Computed values

Compound, Space group, Case, Theory, Remark, Result, measured
C1 N2 Nb4, No. 139, -, WC, -, calculated energy gap 0.00 eV, -
Li1 Nb1 O1 S1, No. 25, uniaxial [100] strain of -0.8%, PBE, -, average volume per atom 15.3 Å3/atom, -
Ba1 Ca1 O6 Zr2, No. 123, -, PBEsol, -, ΔE_f -3.31 eV/atom, -
lonsdaleite germanium, -, strained +3.6% in shear between [11-20] and [0001], AM05, without LO-TO splitting, highest-frequency Γ mode without LO–TO splitting 298 1/cm, "unstrained Ge (4-layer polytype, P63/mmc): highest zone-centre phonon = 299 cm⁻¹ (powder, Raman)"
Ge2 O8 Si1 Sn1, No. 47, uniaxial [010] strain of -2%, PBE, -, d_max from Si to its first coordination shell 1.902 Å; average strain perpendicular to the loading direction 0.305 %, -
Mo2 Re1 S8 W1, No. 156, +2.25% equibiaxial strain in (0001), PBE+D3(BJ), -, unit-cell parameter a 3.218 Å; unit cell dimension c 23.80 Å; density 6.366 g/cc; mean nearest-neighbour (NN) spacing 2.410 Å; shortest center-to-vertex distance in the Mo coordination polyhedron 2.415 Å; d_max from Mo to its first coordination shell 2.416 Å, -
Au2 In2 S1 Se3, No. 5, -, PW91, doubtful, harmonic average of the effective mass of holes over crystal directions 0.414 m_0, -
C2 Nb1 Ta1, No. 123, -, PBE, -, ΔE_f -0.64 eV/atom, -
In2PBr, Pmn21, +3% uniaxial strain along [100], PBE+D3, "doubtful: the k-points may have missed a band edge, or a crossing of bands", calculated energy gap 0.37 eV, -
Ge1 Si1 Ta2, No. 47, at the lattice parameters of Hf2SiGe, PBE, -, mean density of states in a window of roughly ±0.2 eV centred on E_F 0.570 states/eV per atom, -
rock salt indium(III) arsenide, No. 225, -0.8% equibiaxial strain in (111), r2SCAN, without LO-TO splitting, highest-frequency Γ mode without LO–TO splitting 119 1/cm, unstrained InAs (F-43m): highest zone-centre phonon = 214.8 cm⁻¹
cubic CaVO3, No. 221, pressurized to 2.5 GPa, PBE, -, net magnetization 0.06 μB/atom, -
Fe1 S2 Se2 Zr2, No. 8, +0.5% equibiaxial strain in (001), SevenNet-l3i5+D3(BJ) (machine-learned potential), -, average volume per atom 19.9 Å3/atom, -
Ga1 In1 S2, No. 187, -, r2SCAN, doubtful: it includes the strain energy of another functional's geometry, ΔE_f -0.73 eV/atom, -
NbSiC2, P63mc, at 4 GPa, r2SCAN, -, density of states at the Fermi level 0.386 states/eV per atom, -
C1 N2 Ta2 Zr1, No. 8, -, vdW-DF, -, average volume per atom 12.8 Å3/atom, -
Br3 Li6 N1, No. 12, -, LDA, -, average volume per atom 17.0 Å3/atom, Br3 Li6 N1 (Fm-3m): volume = 17.59 Å³/atom (diffraction)
Nb3W3C5, Cm, +1.6% biaxial strain in the (001) plane, r2SCAN+rVV10, -, mean density of states in a window of roughly ±0.4 eV centred on E_F 0.385 states/eV per atom, -
Fe2 K2 O13 Ta4, No. 12, -, r2SCAN, -, "calculated E_g sampled on the k-grid (possibly larger than the full-zone gap, set to 0 when less than 0.1 eV) 0.78 eV", -
Cd4 Sc1, No. 87, uniaxial [001] strain of -1%, PBE, doubtful: it includes the strain energy of another functional's geometry, energy difference ΔE with respect to the unstrained lattice 2.250 meV/atom, -
PdCo5Al6, C2/m, -, MACE-MPA-0 (machine-learned potential), -, compression modulus 182 GPa, -
Ag1 Ce2 Co1 In1, No. 26, +2% equibiaxial strain in (100), PBE, -, net magnetization 0.06 μB/atom, -
Au4 Na1 Sb2, No. 166, at the lattice parameters of NaPt4Sb2, PBE, doubtful, mean density of states in a window of roughly ±0.2 eV centred on E_F 0.295 states/eV per atom, -
Bi4SeTe5, -, "sheet, +2% uniaxial strain along a shortest lattice vector", PET-OMAD-S (machine-learned potential), -, "energy difference ΔE with respect to the unstrained lattice 1.601 meV/atom; in-plane uniaxial stress (+ tensile, − compressive) 0.802 N/m", -
Mg3 Mn1 O6 Zn2, No. 156, ordered P3m1 structure with 0% unlike-atom pairs, r2SCAN, -, net magnetization 0.42 μB/atom, -
Al1 As2 I2 V1, No. 38, uniaxial [100] strain of +1.5%, LDA, -, calculated energy gap 0.00 eV, -
Sr2TiFeO6, Fm-3m, +1.5% uniaxial strain along [110], r2SCAN, doubtful, mean density of states in a window of roughly ±0.2 eV centred on E_F 0.144 states/eV per atom; near-E_F spin polarization 96.91 %; largest local magnetic moment (spin contribution) 3.387 μB; energy difference ΔE with respect to the unstrained lattice -17.38 meV/atom, -
paraelectric lithium tantalate, -, uniaxial [0001] strain of +2%, PBEsol, -, average volume per atom 10.7 Å3/atom, "unstrained LiTaO3 (R3c): volume = 10.57 Å³/atom (293 K, diffraction)"
Cr5 Fe1 Se3 Te3, No. 156, -, PBE, -, calculated energy gap 0.00 eV, -
C3 Ge1 Sn4, No. 156, -, LDA, -, mean density of states in a window of roughly ±0.2 eV centred on E_F 0.227 states/eV per atom, -
Al1 La1 N3 Sc1, No. 156, -, PET-MAD-S 1.6 (machine-learned potential), -, average volume per atom 12.3 Å3/atom, -
LiPd4HgAl2, R-3m, -, PET-OMat-S (machine-learned potential), -, average volume per atom 15.4 Å3/atom, -